Computed values

formula, space group, system, functional, result, expt.
KLiSe, "P-6m2, hexagonal", -, HSE06, calculated minimum direct band gap 3.272 eV, -
Zn4TaPN6, "Cm, monoclinic", in the Zn4AsPN6 lattice, HSE06, calculated minimum direct band gap 3.964 eV, -
Ba2AuSb, Fm-3m, +1.5% biaxial strain in the (001) plane, M08-HX, calculated minimum direct band gap 3.195 eV, -
InAlSb2, "P-4m2, tetragonal", +0.8% (001) biaxial strain, HSE06, calculated minimum direct band gap 1.119 eV; strain-induced change in total energy 0.972 meV/atom; average in-plane stress (tensile positive) 0.602 GPa, -
Rb2Ca2SbBi, "P4mm, tetragonal", -, mTASK, calculated minimum direct band gap 3.407 eV, -
Rb4HClBr2, "P2/m, monoclinic", -2% strain applied along the [001] axis, DD-r²SCANH, calculated minimum direct band gap 6.671 eV, -
2H-SiC, -, +1.6% (11-20) biaxial strain, r²SCAN-L, calculated minimum direct band gap 4.256 eV, "unstrained SiC (cubic, F-43m): smallest direct gap = 6.0 eV (300 K)"
2H delafossite AgAlO2, -, "[11-20], [0001] shear strain component = +2.25%", OFR2, calculated minimum direct band gap 2.689 eV, -
LiRbS, "P42/mmc, tetragonal", -, DSH, calculated minimum direct band gap 4.038 eV, -
Ge3N4, "I-43d, cubic", -, evGW0@r²SCAN, calculated minimum direct band gap 3.783 eV, -
tetragonal KN3, -, -, evGW0@PBEsol, calculated minimum direct band gap 7.616 eV, -
Sc3In2N5, R-3m, -, HSE06, calculated minimum direct band gap 3.039 eV, -
t-LaNbO4, -, -, GW (G₀W₀@HSE06), calculated minimum direct band gap 6.527 eV, "LaNbO4 (monoclinic fergusonite, C2/c): band gap = 4.35 eV (powder, UV-vis diffuse reflectance)"
SiGe, R-3m, -, v2-sregTM, calculated minimum direct band gap 0.744 eV, -
Sc4SnO8, "C2/m, monoclinic", in the Sc4GeO8 lattice, HSE06, calculated minimum direct band gap 5.946 eV, -
chalcopyrite AgGaS2, -, -, rMGGAC, calculated minimum direct band gap 2.259 eV, "band gap = 2.7 eV (300 K, thermal gap)"